| Formula | Symmetry | Case | Method | Result | measured |
|---|---|---|---|---|---|
| Sr3Fe3NbSi2O14 | P321 | - | r2SCAN+U | density 4.33 g/cm³; energy above competing phases 13 meV/atom | - |
| AsSSc | Pnma, No. 62 | (103) surface | r²SCAN | surface energy 0.72 J/m2 | - |
| GeI₂ | P6₃/mmc, No. 194 | - | r2SCAN+D4 | volume 36.2 Å³/atom | GeI2 (P-6m2): volume 32.94 Å³/atom (diffraction) |
| Gd₂PbS₄ | I4̄2d, No. 122 | (112) surface | r²SCAN | surface energy 0.58 J/m2 | - |
| Ge₂Pt₃ | C2/m, No. 12 | - | GGA-PBEsol | net magnetic moment 0.00 μB/atom | - |
| BaLa₄O₁₃Si₃ | P6₃, No. 173 | - | DD-r2SCANH with spin-orbit coupling | theoretical band gap 7.85 eV | - |
| C₂CoY | Amm2, No. 38 | - | r²SCAN | shear modulus 103 GPa; Young's modulus 258 GPa | - |
| Co2Be11 | I-43m | - | r²SCAN | bulk modulus 140 GPa | - |
| Th₂Zn₁₇ | R3̄m, No. 166 | (101̄1) surface | r²SCAN | surface energy 1.31 J/m2 | - |
| LiAlSiS4 | Pc | - | time-dependent r2SCAN | main peak of electron energy loss by TDDFT 19.0 eV | - |
| B₂BaC₈ | Cm, No. 8 | temperature: 300 | HSE | mean lattice thermal conductivity with one isotope of each element at 300 K by the Boltzmann equation in HSE06 68.83 W/(m K); share of the heat-carrying phonons' scattering that is by four-phonon collisions at 300 K by the Boltzmann equation in HSE06 5.0 %; free path beyond which half of the heat is carried at 300 K by the Boltzmann equation in HSE06 46.2 nm | - |
| ThMo6S8 | R-3 | - | an independent-particle absorption spectrum (r2SCAN, shifted to HSE06's gap) | long-wave birefringence by independent particles 0.213; spread of the onset of absorption between polarisations 0.00 eV; long-wave refractive index by independent particles 3.89; electronic permittivity by independent particles 15.12; limiting solar efficiency of a film 100 nm thick 24.6 %; theoretical height of the onset of absorption above the band gap 0.19 eV | - |